Simulation summary

According to r²SCAN, WPt (Pmma) has a calculated energy gap of 0.00 eV.
According to r2SCAN+rVV10, KAsH<sub>2</sub> (P2<sub>1</sub>) has a V/N of 20.4 Å³/atom.
At the r²SCAN level, LaTaF<sub>8</sub> (P-4) shows a calculated lowest direct bandgap of 5.67 eV.
At the r2SCAN+rVV10 level, LiGeAsTe3 (P3m1) shows a density ρ of 5.78 g/cm^3, a formation energy with respect to competing phases of 51 meV atom⁻¹ and a cohesion energy of 2.98 eV/atom.
According to r²SCAN, Nb2CuC (P63/mmc) has an E<sub>f</sub> of -0.24 eV/atom.
According to DD-r2SCANH with spin-orbit coupling, Na<sub>4</sub>Al<sub>3</sub>Si<sub>3</sub>O<sub>12</sub>I (P-43n) has an offset of the lowest direct gap above the band gap computed with DD-r²SCANH of 0.00 eV.
According to r²SCAN, antiperovskite Mn3SnN (Pm-3m) has a V/N of 13.7 Å³/atom.
Experiment gives Li2TiO3 (C2/c) a volume of 8.86 Å³/atom (diffraction). At the a learned potential, at 300 K with vibrations, on a structure that the potential relaxed and DFT didn't level, β-Li<sub>2</sub>TiO<sub>3</sub> (C2/c) shows a V(300 K) from an ML potential including phonons of 8.93 Å³/atom.
At the r2SCAN+rVV10 level, TaOICl (C2/m) shows an E<sub>f</sub> of -1.81 eV/atom.
According to r²SCAN, HoThSbO2 (P4/nmm) has a density ρ of 9.23 g/cm^3.
According to r²SCAN, La2MgCu2 (Cmmm) (wavelength: 633, thickness: 10) has a smallest eigenvalue of the plasma frequency tensor of 3.22 eV, a reflectance (633 nm) of 61 %, a −Re(ε)/Im(ε) at a wavelength of 633 nm of 0.55, a CIELAB lightness of 80, a CIELAB a* of -1 and a CIELAB b* of 10.
At the HSE level, Nb<sub>3</sub>TeCl<sub>7</sub> (P3m1) shows a calculated lowest direct bandgap of 1.58 eV.
Experiment gives PuB6 (Pm-3m) a density of 7.31 g/cm³ (X-ray). According to r²SCAN, PuB<sub>6</sub> (Pm-3m) has a density ρ of 7.37 g/cm^3, a formation energy with respect to competing phases of -69 meV atom⁻¹, a cohesion energy of 6.28 eV/atom and a total DOS at the Fermi energy of 0.36 per eV per atom.
According to PBEsol, quasi-harmonic to first order, Ti<sub>2</sub>BC (R-3m) has a PBEsol coefficient of linear thermal expansion (CLTE) at room temperature, averaged over the three axes of 5.4 ppm/°C, an average linear thermal expansion coefficient from 300 to 1000 K calculated with PBEsol of 7.1 ppm/°C and a PBEsol Grüneisen parameter γ at room temperature of 1.10.
In experiments on SiO2 (α-quartz, P3121), the electronic permittivity is 2.4. At the r²SCAN level, SiO2 (I-42d) shows an optical permittivity ε<sub>opt</sub> of 2.19.
At the r2SCAN+rVV10 level, Tl<sub>2</sub>WO<sub>3</sub>(TeO<sub>3</sub>) (R3m) shows an E<sub>f</sub> of -1.52 eV/atom.